Mn2Ga2Sn, (0001) film, approximately 15 Å thick, indexed in the ordered unit cell, with Al on the outermost Ga sites
functional: PBEsol
calculated bandgap energy: 0.00 eV

Ba3LaAg4 (space group P4/mmm), (110) surface, 5.6 Å thick film
functional: HISS
calculated bandgap energy: 0.00 eV

HgIn2PbCl4 (space group C2/m)
functional: GAM
calculated bandgap energy: 1.56 eV

Pt3PdSe8 (space group R-3m), sheet, 1-layer
functional: rev-vdW-DF2
calculated bandgap energy: 0.88 eV

BaIr4Si4 (space group I4/m), (001) surface, 4.1 Å film
functional: HSE06
calculated bandgap energy: 0.00 eV

ZrAgAl, (100) film, thickness ≈ 11 Å
functional: HSE06
calculated bandgap energy: 0.00 eV

Mg5PdCu4 (space group P4/mmm), (110) surface, 8.8 Å thick film
functional: r²SCAN
calculated bandgap energy: 0.00 eV

LaRu2Si2N (space group I4/mmm)
functional: HSE06
calculated bandgap energy: 0.00 eV

Sc4CSeS2 (space group I4/mmm)
functional: HSE06
calculated bandgap energy: 0.00 eV

Rh2Pd13 (space group P-1), (100) surface, 9.0 Å thick film
functional: HSE06
calculated bandgap energy: 0.00 eV

AgCuIn2Se4 (space group I-42m)
functional: HSEsol
calculated bandgap energy: 0.50 eV
lab value: AgCuIn2Se4 (alloy, I-42d): band gap 1.14 eV (film, optical absorption)

Mn3Ge (space group P63/mmc), (10-11) surface, 15.0 Å thick film
functional: HSE06
calculated bandgap energy: 0.00 eV
lab value: bulk Mn3Ge (phase not stated): band gap 0 eV (a metal, no gap)